Simulation summary

## Pt₃SSe₅ in R3, +3% biaxial strain parallel to (0001)
PBE+D3(BJ) results
strain normal to the (0001) plane: -3.924 %

## FePt (iron platinum) in Pm3̄m
DFT-PBEsol results
remark: not the ground state
net moment: 1.70 μB/atom
experiment: FePt (L1_0, P4/mmm): saturation moment per atom 1.7 μB (approximate value, magnetometry)

## InNbS₃, sheet, -0.75% equibiaxial in-plane strain
DFT (LDA) results
remark: doubtful
density of states within about 0.2 eV of the Fermi level: 0.373 states/eV per atom

## LiMg₂Mn₃O₈ in R3m, at p = 15 GPa
DFT-PBEsol results
lattice constant a: 5.584 Å
lattice constant c: 14.07 Å
density: 4.567 g/cm³
mean distance to the nearest neighbour: 1.875 Å
shortest distance from Mn to its first shell of neighbours: 1.867 Å
longest distance from Mn to its first shell of neighbours: 1.920 Å

## Co₂Pt₂GeSi₃ in Pm
revPBE results
remark: doubtful: it includes the strain energy of another functional's geometry
energy of formation: -0.51 eV/atom

## Ba2AgSb in Fm-3m, +3% biaxial strain in the (001) plane, other dimensions held
SevenNet-l3i5 (machine-learned potential) results
energy relative to the unstrained cell: 12.68 meV/atom
mean in-plane stress, positive in tension: 1.733 GPa

## half-Heusler yttrium platinum antimonide
SevenNet-l3i5 (machine-learned potential) results
bulk modulus: 100 GPa

## Hf₃ZrO₈ in Pmm2, +1.6% biaxial strain parallel to (100)
DFT-PBEsol results
remark: doubtful
hole mass (harmonic mean over directions): 1.191 m_e

## Fe₇Co₆Ni in P2/m
DFT-PBE results
density of states within about 0.4 eV of the Fermi level: 0.808 states/eV per atom
spin polarisation near the Fermi level: -62.45 %
largest spin moment on one atom: 2.819 μB

## K₄PbP₂ in R3̄m
PET-OMat-S (machine-learned potential) results
lowest optical phonon at the zone centre (negative if imaginary): -114.8 cm⁻¹

## Co₃PtNi₄Si₄ in Pm, shear strain of +2.4% between the [010] and [100] directions
vdW-DF results
density of states within about 0.4 eV of the Fermi level: 0.621 states/eV per atom

## AuZnAl in F4̄3m
SevenNet-l3i5 (machine-learned potential) results
remark: without LO-TO splitting
top optical phonon: 187 cm-1

## CrP₂ (chromium diphosphide) in P6/mmm
SCAN results
remark: not the ground state
density of states within about 0.2 eV of the Fermi level: 0.546 states/eV per atom
mean Fermi velocity: 6.174 10⁵ m/s
spin polarisation near the Fermi level: 10.23 %
largest spin moment on one atom: 2.737 μB

## ZnPb₃O₄ in P4mm, cell parameters taken from ZnSn₃O₄
r2SCAN+D3(BJ) results
remark: doubtful
hole mass (harmonic mean over directions): 0.857 m_e

## Sb in Pm-3m, started as P21/m
r2SCAN+D3(BJ) results
theoretical band gap: 0.00 eV
experiment: Sb (amorphous): band gap 0.1 eV

## Mo6PtSi in Pm-3
PET-OMAD-S (machine-learned potential) results
volume: 14.8 Å³/atom

## SnSSe in P6₃mc, cell parameters taken from WSSe
MS2 results
theoretical band gap: 0.00 eV
experiment: SnSSe (alloy, P-3m1): band gap 1.59 eV (nanostructure, diffuse reflectance)

## PtHg2 in P4/mmm, -1.5% uniaxial strain along [110]
DFT-PBEsol results
remark: without LO-TO splitting
top optical phonon: 170 cm-1

## Ge₅Sn in I4̄m2
DFT-r2SCAN results
volume: 24.8 Å³/atom

## Ta₂O₅ (tantalum pentoxide) in Cmmm
vdW-DF2 results
theoretical band gap: 2.03 eV
experiment: Ta2O5 (phase not stated): band gap 4.0 eV (n-type)

## Mn₂GaAlGe₂ in P4mm, -2.4% biaxial strain parallel to (110)
DFT-r2SCAN results
net moment: 0.74 μB/atom

## rocksalt zinc oxide
PET-MAD-S 1.6 (machine-learned potential) results
longitudinal speed of sound in a polycrystal: 6.322 km/s
transverse speed of sound in a polycrystal: 3.291 km/s
elastic Debye temperature: 514.3 K
experiment: ZnO (P63mc): longitudinal speed of sound 5.96 km/s (Voigt-Reuss-Hill average of measured elastic constants); ZnO (wurtzite, P63mc): transverse speed of sound 2.833 km/s (single crystal, 293 K, Hill average from single-crystal constants, ultrasonic pulse), Debye temperature 416 K (calorimetric, low-temperature limit)

## Ag₂In₂SSe₃ in C2, uniaxial [100] strain of -1.5%
DFT-PBE results
energy relative to the unstrained cell: 0.603 meV/atom
uniaxial stress, positive in tension: -0.433 GPa

## NbTaN₂ in P6̄m2, cell parameters taken from HfTaN₂
DFT (LDA) results
mean distance to the nearest neighbour: 2.205 Å
mean distance from the Nb site to its 6 nearest neighbours: 2.213 Å